Compound  Symmetry  Case  measured  Method  Remark  Result
CuCoOSe  R3m  -  -  PET-MAD-S 1.6 (machine-learned potential)  -  elastic stiffness c44 15.82 GPa; Hill-averaged Poisson ratio 0.359; polycrystalline longitudinal elastic wave velocity v$_l$ 5.153 km s⁻¹; isotropic aggregate V$_S$ 2.413 km s⁻¹; θ$_D$^el 336.1 K
RuCoSi$_4$  R$\bar{3}$m  -  -  PET-OMat-S (machine-learned potential)  -  elastic stiffness c44 67.82 GPa
InAlO$_3$  R32  -  -  MACE-MPA-0 (machine-learned potential)  -  elastic stiffness c44 79.93 GPa; Hill-averaged Poisson ratio 0.299; polycrystalline longitudinal elastic wave velocity v$_l$ 7.198 km s⁻¹; isotropic aggregate V$_S$ 3.855 km s⁻¹; θ$_D$^el 579.0 K
Mg$_2$ZrTiO$_6$  P4/mmm  -  -  SevenNet-l3i5 (machine-learned potential)  -  elastic stiffness c44 45.14 GPa
lanthanum bismuth scandium oxide (LaBiSc₂O₆)  P3̄m1, #164  -  -  MACE-MPA-0 (machine-learned potential)  -  elastic stiffness c44 68.39 GPa; Hill-averaged Poisson ratio 0.321; polycrystalline longitudinal elastic wave velocity v$_l$ 5.871 km s⁻¹; isotropic aggregate V$_S$ 3.014 km s⁻¹; θ$_D$^el 406.9 K
Nb$_3$V$_3$As$_2$  R32  -  -  SevenNet-l3i5 (machine-learned potential)  -  elastic stiffness c44 94.67 GPa; Hill-averaged Poisson ratio 0.330; polycrystalline longitudinal elastic wave velocity v$_l$ 6.399 km s⁻¹; isotropic aggregate V$_S$ 3.225 km s⁻¹; θ$_D$^el 432.5 K
HfRu  Pm-3m  on the lattice of HfCo  -  DFT (r2SCAN)  -  elastic stiffness c44 106.1 GPa; Hill-averaged Poisson ratio 0.295; polycrystalline longitudinal elastic wave velocity v$_l$ 5.475 km s⁻¹; isotropic aggregate V$_S$ 2.951 km s⁻¹; θ$_D$^el 390.8 K
AuInSn$_2$  P$\bar{3}$m1  -  -  PET-OMat-S (machine-learned potential)  -  elastic stiffness c44 9.76 GPa; Hill-averaged Poisson ratio 0.393; polycrystalline longitudinal elastic wave velocity v$_l$ 2.194 km s⁻¹; isotropic aggregate V$_S$ 0.920 km s⁻¹; θ$_D$^el 101.4 K
SnSi2Ge3  I-4m2  -  -  PET-OMat-S (machine-learned potential)  -  elastic stiffness c44 48.26 GPa; Hill-averaged Poisson ratio 0.234; Vickers hardness (empirical model) 5.837 GPa; polycrystalline longitudinal elastic wave velocity v$_l$ 4.996 km s⁻¹; isotropic aggregate V$_S$ 2.945 km s⁻¹; θ$_D$^el 335.0 K
Hg5S3Se2  R3m  -  -  DFT-LDA  -  elastic stiffness c44 12.94 GPa; Hill-averaged Poisson ratio 0.386; polycrystalline longitudinal elastic wave velocity v$_l$ 3.194 km s⁻¹; isotropic aggregate V$_S$ 1.376 km s⁻¹; θ$_D$^el 156.1 K
LiAl$_5$S$_8$  F$\bar{4}$3m  -  -  DFT (PBE)  -  elastic stiffness c44 56.44 GPa; Hill-averaged Poisson ratio 0.287; polycrystalline longitudinal elastic wave velocity v$_l$ 6.988 km s⁻¹; isotropic aggregate V$_S$ 3.821 km s⁻¹; θ$_D$^el 481.5 K
Mn$_2$NiAuSb$_2$  R3m  -  -  PET-OMat-S (machine-learned potential)  -  elastic stiffness c44 29.17 GPa
La2Mn3AuSi4  P-4m2  -  -  PET-OMat-S (machine-learned potential)  -  elastic stiffness c44 76.63 GPa
Ni4InSi  P-6m2  -  -  SevenNet-l3i5 (machine-learned potential)  -  elastic stiffness c44 17.44 GPa
NaTi$_2$CP  P4mm  -  -  PET-OMAD-S (machine-learned potential)  -  elastic stiffness c44 7.97 GPa
RbYV$_2$O$_6$  P4/mmm  -  -  PET-OMat-S (machine-learned potential)  -  elastic stiffness c44 82.76 GPa
InGa$_4$P$_3$As$_2$  R3m  -  -  MACE-MPA-0+D3(BJ) (machine-learned potential)  -  elastic stiffness c44 30.27 GPa
WNbGe$_2$Si$_2$  P4mm  -  -  PET-MAD-S 1.6 (machine-learned potential)  -  elastic stiffness c44 167.8 GPa; Hill-averaged Poisson ratio 0.157; polycrystalline longitudinal elastic wave velocity v$_l$ 6.345 km s⁻¹; isotropic aggregate V$_S$ 4.046 km s⁻¹; θ$_D$^el 540.3 K
Zn$_2$SbI  P3m1  -  -  PBE+D3(BJ)  doubtful  elastic stiffness c44 5.07 GPa; Hill-averaged Poisson ratio 0.412
fcc iridium  Fm$\bar{3}$m  -  C44 = 256 GPa (single crystal, 300 K), Poisson's ratio = 0.26, longitudinal speed of sound = 5.444 km/s (298 K, quasi-isotropic), transverse speed of sound = 3.29 km/s (polycrystal), Debye temperature = 420 K (calorimetric, limit T to 0 K)  optB88-vdW  -  elastic stiffness c44 257.9 GPa; Hill-averaged Poisson ratio 0.239; polycrystalline longitudinal elastic wave velocity v$_l$ 5.431 km s⁻¹; isotropic aggregate V$_S$ 3.181 km s⁻¹; θ$_D$^el 430.4 K
Co$_2$Ni$_2$SiGe  P$\bar{6}$m2  -  -  PET-OMat-S (machine-learned potential)  -  elastic stiffness c44 61.43 GPa
Co$_2$AgAl  P$\bar{6}$m2  -  -  MACE-MPA-0 (machine-learned potential)  -  elastic stiffness c44 40.00 GPa; Hill-averaged Poisson ratio 0.336; polycrystalline longitudinal elastic wave velocity v$_l$ 5.124 km s⁻¹; isotropic aggregate V$_S$ 2.547 km s⁻¹; θ$_D$^el 358.5 K
SnSi$_3$  P3m1  keeping the GeSi$_3$ lattice  -  MACE-MPA-0 (machine-learned potential)  -  elastic stiffness c44 24.07 GPa
Hf$_2$ZrGe$_2$O$_{10}$  R3m  -  -  PET-OMat-S (machine-learned potential)  -  elastic stiffness c44 178.7 GPa; Hill-averaged Poisson ratio 0.360; polycrystalline longitudinal elastic wave velocity v$_l$ 6.314 km s⁻¹; isotropic aggregate V$_S$ 2.954 km s⁻¹; θ$_D$^el 453.8 K